Calculated properties

At the GGA-PBE level, CdZn$_{2}$Sn in F$\bar{4}$3m, cubic shows a mean Fermi velocity of 10.73 10⁵ m/s. According to EAM (force field), ordered W$_{0.6}$Mo$_{0.4}$ in C2/m, monoclinic (ε$_{biax}$ = +1.6% in the (001) plane, all other strains zero) has an energy relative to the unstrained cell of 16.52 meV/atom and a mean in-plane stress, positive in tension of 10.10 GPa. According to PET-OMat-S (machine-learned potential), Ta3NiSi4 in Pm has a bulk modulus of 176 GPa. At the optB88-vdW level, rhombohedral GeTe shows an elastic constant C33 of 38.35 GPa, an elastic constant C44 of 26.25 GPa, a Poisson's ratio (Hill average) of 0.226, a longitudinal speed of sound in a polycrystal of 3.349 km/s, a transverse speed of sound in a polycrystal of 1.994 km/s and an elastic Debye temperature of 214.9 K. In experiments on it, the Poisson's ratio is 0.27 (resonant ultrasound spectroscopy at room temperature), the longitudinal speed of sound is 3.3 km/s (polycrystal, resonant ultrasound spectroscopy), the transverse speed of sound is 1.74 km/s (polycrystal, 300 K, resonant ultrasound) and the Debye temperature is 166 K (calorimetric, from liquid-helium-range heat capacity).